First-principles data

* wurtzite zinc oxide (P6_3mc), +3.6% biaxial strain parallel to (0001): Tersoff (force field) atomic volume 12.2 Å³ per atom; vs experimental value: unstrained ZnO (P63mc): volume = 11.90 Å³/atom (293 K, diffraction)
* chalcopyrite copper gallium diselenide: LDA atomic volume 21.0 Å³ per atom; vs experimental value: volume = 21.76 Å³/atom (293 K, diffraction)